{"formula": "CdSb-type ZnAs", "case": "-1.6% [010] uniaxial strain", "xc": "DFT (r2SCAN)", "theoretical E_gap [eV]": 0.6, "observed": "unstrained ZnAs (Pbca): band gap = 0.9 eV (diffuse reflectance)"}
{"formula": "InSb", "xc": "PBE0", "theoretical E_gap [eV]": 0.9, "observed": "band gap = 0.17 eV (sphalerite, 300 K, direct)"}
{"formula": "Li2SrCaBi2", "sg": "P-3m1", "case": "using the Li2SrCaSb2 cell parameters", "xc": "GW (G0W0 from PBEsol)", "theoretical E_gap [eV]": 1.0}
{"formula": "LiAgCu", "sg": "P3m1", "xc": "HSEsol+SOC", "theoretical E_gap [eV]": 0.0}